Computed values

DFT (PBE) run on VTaSe4 (P-6m2), no spin (remark: doubtful: it includes the strain energy of another functional's geometry) finished: energy difference E − E_FM (reference initialized as FM) = 93.53 meV per V atom
DFT (PBEsol) run on ordered Ca₀.₅Sr₀.₅O (P4/mmm) finished: volume = 17.3 Å3/atom
GFN1-xTB (tight binding) run on Pb₄SSe₂Te (Pmm2) finished: volume = 27.3 Å3/atom
DFT (PBEsol) run on Mg₄CdZnO₆ (P3̄m1) finished: lattice constant a = 3.039 angstrom, lattice parameter c = 15.02 angstrom, crystal density = 5.128 g/cm^3, average distance from each atom to its closest neighbor = 2.131 angstrom
rSCAN run on rock-salt LiCl (Fm-3m), +2.4% biaxial strain in the (110) plane finished: strain energy E_s = 3.499 meV per atom, mean in-plane stress σ_∥ (positive = tensile) = 1.722 GPa
DFT (PBEsol) run on In2Al5Sb7 (I-4m2) finished: crystal density = 4.693 g/cm^3, average distance from each atom to its closest neighbor = 2.696 angstrom, lattice constant a = 4.435 angstrom, lattice parameter c = 43.78 angstrom, ⟨d⟩ from the Sb site to its 4 NNs = 2.714 angstrom
DFT (PBEsol) run on AsNbO₄ (P1̄) (remark: doubtful) finished: reciprocal of the direction-averaged inverse hole effective mass = 1.946 m0
PET-OMat-S (machine-learned potential) run on CaMg2Bi2 (P-3m1), -0.5% uniaxial strain along [1-100] finished: volume = 30.8 Å3/atom; vs experiment: unstrained CaMg2Bi2 (P-3m1): volume 29.76 Å³/atom (diffraction)